Simulation summary

| Formula | Space group | Functional | Remark | Volume [Å³/atom] | experiment |
|---|---|---|---|---|---|
| Fe2Ni3Al3 | #38 | DFT-r2SCAN | doubtful | 11.8 | - |
| Ti15In6BiAs2 | Fmmm | DFT-PBEsol | - | 17.3 | - |
| Mg3CdTa4Cu16 | #215 | DFT-PBEsol | - | 13.4 | - |
| YNbO4 | I41/amd | SevenNet-0 (machine-learned potential) | - | 15.2 | YNbO4 (C2/c): volume 12.36 Å³/atom (diffraction) |
| Cu3Al4 | R-3m | PET-OMat-S (machine-learned potential) | - | 14.0 | - |
| HfSc2Pt2Ag3 | Amm2 | DFT-r2SCAN | - | 18.9 | - |
| Cu5NiSe8 | #216 | DFT-r2SCAN | - | 18.9 | - |
| PbSi2Ge3 | #20 | DFT-PBEsol | - | 24.1 | - |